Calculated properties

[PET-OMat-S (machine-learned potential)] Si4Ge2SnC [Cm, No. 8]: shear modulus (Hill average) = 32.27 GPa, Young's modulus (Hill average) = 81.53 GPa, highest zone-centre vibration of the computed cell = 731.0 cm⁻¹, energy of mixing from Si2GeSn and Si2GeC in the Cm structure = 143.9 meV/atom, Poisson's ratio (Hill average) = 0.263, longitudinal speed of sound in a polycrystal = 5.061 km/s
[DFT-HSE06] ScZn2 [P-62m, No. 189]: density of states within about 0.4 eV of the Fermi level = 0.378 states/eV per atom
[DFT-HSE06] ω-Fe [P6/mmm]: density of states within about 0.2 eV of the Fermi level = 0.421 states/eV per atom, spin polarisation near the Fermi level = -48.26 %, largest spin moment on one atom = 3.282 μB; vs experimental value: Fe (γ, Fm-3m): ordered moment 0.7 μB (for Fe, neutron diffraction)
[DFT-r2SCAN] YAu2Ga3 [P6/mmm, No. 191], same cell size and shape as YRh2Ga3 (remark: doubtful): resistivity times mean free path, ρλ (along c) = 16.54 10⁻¹⁶ Ω m²
[DFT-PBEsol] RbN3 [P4/mmm, No. 123] (remark: without LO-TO splitting): top optical phonon = 2159 cm-1; vs experimental value: RbN3 (I4/mcm): highest zone-centre phonon 2008 cm⁻¹ (infrared)
[DFT-HSE06] Cs2CoRhS4 [Imm2, No. 44]: computed band gap = 0.64 eV
[RPA@r²SCAN] ordered Ba0.5Sr0.5 [P-6m2, No. 187] (remark: doubtful: it includes the strain energy of another functional's geometry): energy of formation = 0.03 eV/atom
[DFT-PBEsol] LuAuSi [P6_3mc, No. 186] (remark: without LO-TO splitting): top optical phonon = 299 cm-1
[DFT-r2SCAN] Y2ZnAlC [P4/mmm, No. 123]: density of states within about 0.2 eV of the Fermi level = 0.561 states/eV per atom
[DFT-r2SCAN] MgZr3 [I4/mmm], +0.75% biaxial strain in the (001) plane: mean Fermi velocity = 2.389 10⁵ m/s, energy relative to the unstrained cell = 1.054 meV/atom, mean in-plane stress, positive in tension = 1.042 GPa
[DFT-r2SCAN] Ti3NbPd2 [P4/mmm, No. 123]: lowest optical phonon at the zone centre (negative if imaginary) = 83.16 cm⁻¹
[DFT-r2SCAN] CaHfN2 [I-42d, No. 122] (remark: without LO-TO splitting): top optical phonon = 776 cm-1
[MACE-MPA-0 (machine-learned potential)] PbBe3TeSSe2 [Cm]: volume = 22.2 Å³/atom
[DFT-HSE06] Hf4N2AsSb [P-6m2]: volume = 16.0 Å³/atom
[DFT-PBEsol] Tl2VF6 [Fm-3m, No. 225], under uniaxial strain of +0.8% in the [111] direction: spin polarisation near the Fermi level = 100 %, largest spin moment on one atom = 0.832 μB, energy relative to the unstrained cell = 0.058 meV/atom, uniaxial stress, positive in tension = 0.132 GPa
[MACE-MPA-0 (machine-learned potential)] MgAl2TiO6 [R3]: shear modulus (Hill average) = 100.2 GPa, Young's modulus (Hill average) = 255.3 GPa, elastic constant C11 = 363.0 GPa, elastic constant C12 = 153.0 GPa, elastic constant C13 = 92.69 GPa, elastic constant C33 = 313.1 GPa
[DFT (LDA)] ZrPt2Se5Te [Cm, No. 8] (remark: doubtful: it includes the strain energy of another functional's geometry): energy of formation = -0.60 eV/atom
[r²SCAN+D3(BJ)] La2YScO8 [Cm, No. 8]: volume = 13.5 Å³/atom
[HSE06+BSE] Zr2HfGeO8 [I-4]: binding energy of the lowest direct exciton = 0.674 eV, energy of the lowest bright exciton = 5.364 eV, refractive index at 589 nm with excitons = 2.233
[DFT-HSE06] Li2HgSiS3Se [Cm]: computed band gap = 2.61 eV
[DFT-HSE06] Ba2LaRuO6 [R-3, No. 148], under uniaxial strain of -1% in the [0001] direction (remark: not the ground state): lowest optical phonon at the zone centre (negative if imaginary) = 53.67 cm⁻¹
[DFT-HSE06] LiRuBr6 [R-3, No. 148] (remark: not the ground state): bulk modulus = 13 GPa
[DFT-HSE06] K2MnCl5Br [I4mm, No. 107] (remark: without LO-TO splitting): top optical phonon = 357 cm-1
[r²SCAN+D3(BJ)-ATM] MgInAlO4 [Imma, No. 74]: energy of formation = -2.65 eV/atom